Calculated properties

CsRbGeF$_6$ [F-43m], point defect Cs$_\text{Rb}^{0}$, 36 atoms/cell; DFT (PBE); mean outward shift of the defect site's first shell of neighbours: 0.045 Å; largest shift of a host atom: 0.049 Å
CdHg$_3$Zn$_2$Te$_6$ [P1]; DFT (PBEsol); energy of mixing from Cd2ZnTe3 and Hg2ZnTe3 in the Cc structure: 1.317 meV/atom
MnZnS$_2$ [Cm], point defect V$_\text{Zn}^{0}$, 32 atoms/cell; DFT (PBE) (remark: doubtful); net spin moment of the cell: 0.198 μB; largest spin moment on one atom: 3.897 μB
Al6As4BiSb [C222]; PBE+D3(BJ) (remark: doubtful: it includes the strain energy of another functional's geometry); formation energy: -0.23 eV per atom
CoPd$_2$Ni [Pmmm]; r2SCAN meta-GGA; density of states within about 0.2 eV of the Fermi level: 0.985 states/eV per atom; mean Fermi velocity: 3.198 10⁵ m/s; spin polarisation near the Fermi level: -72.75 %; largest spin moment on one atom: 2.153 μB
GeSi$_7$ [Pm], point defect P$_\text{Si}$ (site 1 of 7), 1/28 substitution; DFT-LDA (remark: doubtful: it includes the strain energy of another functional's geometry); substitution energy: 0.23 eV
rock salt zirconium mononitride, point defect V$_\text{N}^{0}$, 32-atom supercell, Zr-rich conditions; DFT (PBE); formation energy: -0.38 eV
CaCu5-type GdCo$_5$; r2SCAN meta-GGA; magnetic moment: 2.48 μB per atom; vs experiment: saturation moment per atom 0.29 μB (CaCu5 type hexagonal, single crystal, 4 K, SQUID magnetometry)
W$_5$Mo$_2$ [Fmmm], (100) slab, 4.7 Å slab; EAM (force field); surface energy: 2.84 J/m²
CuAl [R-3m]; r2SCAN meta-GGA; volume: 13.3 Å³ per atom; vs experiment: CuAl (C2/m): volume 14.03 Å³/atom (diffraction)
scandium orthoaluminate [R-3]; DFT (PBE); elastic constant C13: 112.6 GPa; elastic constant C33: 317.7 GPa; elastic constant C44: 101.0 GPa; Poisson's ratio (Hill average): 0.290; longitudinal speed of sound in a polycrystal: 9.185 km/s; transverse speed of sound in a polycrystal: 4.995 km/s; vs experiment: ScAlO3 (perovskite, Pnma): longitudinal speed of sound 10.08 km/s (isotropic aggregate value), transverse speed of sound 5.72 km/s (isotropic aggregate)
hafnium monocarbide [P6$_3$mc], point defect P$_\text{C}$ (site 2 of 2), 1/16 substitution; DFT (PBE) (remark: doubtful); substitution energy: 0.08 eV
VSiC$_2$ [R3m], (11-20) slab, 7.7 Å slab; PET-OMat-S (machine-learned potential); surface energy: 2.10 J/m²
GaAl5N6 [P31m], O substituting for N (site 3 of 3), 16.7% O; r2SCAN meta-GGA; lattice constant a: 5.422 Å; lattice constant c: 5.111 Å; mean distance from the doped site to its 4 nearest neighbours: 1.973 Å; change in volume per atom: 2.687 %
Ta$_2$VCo$_6$Ni$_3$ [R3m]; r2SCAN meta-GGA (remark: doubtful); formation energy: -0.16 eV per atom
Co$_2$GeSi [P2$_1$], (100) slab, 4.5 Å slab; DFT (PBEsol); surface energy: 1.72 J/m²